Fe10O11F9 (P1) by HSE → calculated band gap 1.01 eV
C18H21O6P (P1) by r2SCAN+rVV10 → calculated band gap 4.12 eV
TlSrVS4 (P21/m) by HSE → calculated band gap 2.36 eV
C8H12BiCu2I5N4 (P-1) by r2SCAN+rVV10 → calculated band gap 2.25 eV
triclinic PdSi4P4 (No. 1) by HSE → calculated band gap 0.28 eV
In2TiF6 (P-3m1) by HSE → calculated band gap 3.55 eV
Sn(IO3)4 (P-1) by HSE → calculated band gap 4.21 eV [lab value: band gap 3.96 eV]
CsZn2AsH2 (Cmcm) by HSE → calculated band gap 2.71 eV
monoclinic Co(VO)2(PO4)2 (No. 14) by HSE → calculated band gap 3.36 eV
rhombohedral Li4PmTm3Te8 (No. 166) by HSE (remark: 4f levels left out) → calculated band gap 1.56 eV
1T-titanium diselenide (No. 164) by HSE → calculated band gap 0.00 eV [lab value: band gap 0.07 eV (1T, normal state (1x1x1), 300 K, earlier equilibrium experiments)]
triclinic C13H18N2O6 (No. 2) by HSE → calculated band gap 4.05 eV
cubic Hg3Te2Cl2 (No. 199) by HSE → calculated band gap 2.78 eV [lab value: band gap 2.63 eV (295 K, absorption edge)]
monoclinic KCuPdSe5 (No. 11) by HSE → calculated band gap 1.79 eV
monoclinic CsRbCN2 (No. 8) by HSE → calculated band gap 3.94 eV
Y2ThUAs4 (P2/m) by HSE → calculated band gap 0.00 eV